Formula	Symmetry	Case	Theory	Remark	Result	measured
CuGaSe4Zn2	Pmn2_1, no. 31	-	r2SCAN	-	density 5.40 g/cm³; energy above competing phases 10 meV/atom; cohesive energy 3.18 eV/atom	-
N3Ta4V2	C2/m, no. 12	-	PBEsol	-	net moment 0.00 μB per atom	-
Ir2Se4Zn	Fd-3m, no. 227	-	HSE06	-	computed band gap 1.64 eV	-
As6Ba3P8	C2/m, no. 12	-	r2SCAN	-	density 3.69 g/cm³; energy above competing phases 49 meV/atom; cohesive energy 3.52 eV/atom	-
FeGaMnO4	Imma, no. 74	-	r²SCAN+U	-	bulk modulus 179 GPa	-
BaPd2Sb2	I4/mmm, no. 139	-	r²SCAN+rVV10	-	volume 24.6 Å³ per atom	-
Fe4O11P2	P-1, no. 2	transition: Néel	r²SCAN linear response	-	Curie-Weiss temperature by linear response -851 K	-
LaO6SrTcV	P2_1, no. 4	-	r2SCAN	-	energy above competing phases 41 meV/atom	-
BaGa2N4Zn2	Cm, no. 8	-	r²SCANh	-	energy of formation -0.49 eV per atom	-
half-Heusler DyPtSb	-	-	PBE	-	density 11.01 g/cm³; energy above competing phases -164 meV/atom; states at Fermi level 0.00 per eV per atom	-
Mn2Na3Sn2	P6/mmm, no. 191	-	r2SCAN	-	volume 39.8 Å³ per atom	-
F6HgNi	R-3, no. 148	-	r²SCAN+U	-	computed band gap 1.94 eV	-
F7RbW	R3m, no. 160	-	HSE06	-	volume 22.4 Å³ per atom	-
As4Cu2Ti3	R-3m, no. 166	-	r2SCAN	the magnetic order is undecided	net moment 0.04 μB per atom	-
Bi2Eu3S6	C2/m, no. 12	-	r²SCAN+rVV10	-	density 5.90 g/cm³; cohesive energy 4.34 eV/atom; states at Fermi level 0.14 per eV per atom	-
Lu2Co15Cd2	R-3m	-	r2SCAN	-	density 9.67 g/cm³; energy above competing phases 124 meV/atom; cohesive energy 4.27 eV/atom; states at Fermi level 0.69 per eV per atom	-
Tl2InBr3	Cmcm	-	r²SCAN+rVV10	-	energy of formation -0.87 eV per atom	-
GaLi2NaP2	Pmc2_1, no. 26	-	r²SCAN+rVV10	-	net moment 0.00 μB per atom	-
PtTi3	Pm-3n, no. 223	-	PBE	-	shear modulus 57 GPa; Young's modulus 153 GPa	-
FeNiBe2	P4/mmm	-	r2SCAN	-	density 6.05 g/cm³; energy above competing phases 42 meV/atom; cohesive energy 4.51 eV/atom; states at Fermi level 0.36 per eV per atom	-
BrCl3Ge2Y4	P3m1, no. 156	-	HSEsol	-	net moment 0.00 μB per atom	-
PtTe2	P63/mmc	-	r²SCAN+rVV10	-	energy of formation -0.35 eV per atom	PtTe2 (P-3m1): formation enthalpy -81 kJ/mol (powder, 298.15 K, calorimetry)
FeMg2NiO4	Cc, no. 9	-	PBE+U	-	largest atomic moment 3.39 μB; magnetisation 0.30 T; lead of parallel spins over the best other order -42 meV per magnetic atom	-
tetragonal antiperovskite AsCr3N	-	-	r2SCAN	-	largest atomic moment 2.56 μB; magnetisation 0.21 T; size of the spin polarisation at Fermi level 13 %; lead of parallel spins over the best other order -255 meV per magnetic atom	-
vanadyl phosphate (VO(PO4))	P4/nmm, no. 129	-	r²SCAN+rVV10	-	energy of formation -2.47 eV per atom	VO(PO4) (phase not stated): formation enthalpy -1658.5 kJ/mol (298 K)
RbScS2	R-3m	start: r²SCAN	GW (G₀W₀@r²SCAN)	-	computed band gap 3.47 eV	-
Al2H3O6V	Pmn2_1, no. 31	-	r²SCAN+U+rVV10	-	energy of formation -2.36 eV per atom	-
Cs4AuTlSn3	Cc	-	PBE	-	density 5.23 g/cm³; energy above competing phases -12 meV/atom; cohesive energy 2.25 eV/atom	-
zinc pyroarsenate (Zn2As2O7)	C2/m, no. 12	-	HSE06	-	computed band gap 4.21 eV	-
tin thiohypodiphosphate (Sn2P2S6)	Cmc2_1, no. 36	-	r²SCAN+rVV10	-	density 3.20 g/cm³; energy above competing phases 36 meV/atom; cohesive energy 3.64 eV/atom	Sn2P2S6 (monoclinic, Pc): density 3.574 g/cm³ (single crystal, calculated from X-ray cell)
silicon diiodide (SiI2)	P-1, no. 2	-	r²SCAN+rVV10	-	density 4.08 g/cm³; energy above competing phases 269 meV/atom; cohesive energy 2.64 eV/atom	-
OsPtZr2	Amm2, no. 38	-	r2SCAN	-	computed band gap 0.00 eV	-